First-principles data

NbSnS2Se2 (Cm, No. 8) by LDA → mean atomic volume 21.8 Å³/atom
SrNiO2 (Pnma, No. 62) by PBEsol → mean atomic volume 12.3 Å³/atom [experiment: SrNiO2 (Cmcm): volume = 14.34 Å³/atom (diffraction)]
RbNaSeO4 (P-3m1, No. 164) by PBEsol → mean atomic volume 16.2 Å³/atom
MnP-type NiSi (Pnma), -0.8% biaxial strain in the (001) plane by LDA → mean atomic volume 11.4 Å³/atom [experiment: unstrained NiSi (Pnma): volume = 12.15 Å³/atom (diffraction)]
TaW2 (Fmmm, No. 69) by MACE-MPA-0 (machine-learned potential) → mean atomic volume 16.8 Å³/atom
ordered TlCl0.75Br0.25 (Pmmm, No. 47) by MACE-MPA-0 (machine-learned potential) → mean atomic volume 30.7 Å³/atom
PtCu4 (R-3m, No. 166), +0.5% isotropic strain within the (0001) plane by PBEsol → mean atomic volume 12.4 Å³/atom
B2 TiPt (Pm-3m, No. 221) by PW91 → mean atomic volume 16.1 Å³/atom [experiment: volume = 16.26 Å³/atom (diffraction)]
rock-salt TaC (Fm-3m) by PBE → mean atomic volume 11.2 Å³/atom [experiment: volume = 11.04 Å³/atom (diffraction)]
NbO2 (I41/amd, No. 141), -1.5% isotropic strain within the (001) plane by SevenNet-l3i5 (machine-learned potential) → mean atomic volume 12.3 Å³/atom [experiment: unstrained NbO2 (I41/a): volume = 11.68 Å³/atom (diffraction)]
hexagonal ZrRuP by revPBE → mean atomic volume 15.5 Å³/atom
Ag2Cl (P-3m1) by LDA → mean atomic volume 17.5 Å³/atom
zinc blende ZnS (F-43m, No. 216) by PBEsol → mean atomic volume 19.2 Å³/atom [experiment: volume = 19.84 Å³/atom (diffraction)]
LaLuAl2O6 (R32, No. 155) by MACE-MPA-0 (machine-learned potential) → mean atomic volume 10.6 Å³/atom
LiZnP (F-43m) by PET-OMat-S (machine-learned potential) → mean atomic volume 15.8 Å³/atom [experiment: volume = 16.08 Å³/atom (diffraction)]
RuCo3Si8 (R-3m, No. 166), under an applied pressure of 7.5 GPa by r2SCAN → mean atomic volume 12.6 Å³/atom
Hf3CrC2N2 (P4mm, No. 99), -1% isotropic strain within the (001) plane by PET-OMat-S (machine-learned potential) → mean atomic volume 11.4 Å³/atom
FeAs2CrP6 (C2/c, No. 15) by PBE → mean atomic volume 16.2 Å³/atom
Mn3NiF8 (P2/m, No. 10) by SevenNet-l3i5 (machine-learned potential) → mean atomic volume 13.2 Å³/atom
hexagonal La2O3 (P-3m1), +1.5% biaxial strain in the (0001) plane by PBE+D3(BJ) → mean atomic volume 16.7 Å³/atom [experiment: unstrained La2O3 (Ia-3): volume = 18.62 Å³/atom (diffraction)]
ordered ZnS0.8Se0.2 (Cm, No. 8) by r2SCAN → mean atomic volume 20.1 Å³/atom
HgZn2Se3 (Immm) by MACE-MPA-0 (machine-learned potential) → mean atomic volume 21.3 Å³/atom
IrCu3Al8 (C222, No. 21), -1.5% isotropic strain within the (010) plane by PET-OMAD-S (machine-learned potential) → mean atomic volume 14.5 Å³/atom
RuAl2Co (Fm-3m, No. 225), under an applied pressure of 10 GPa by PBE → mean atomic volume 12.0 Å³/atom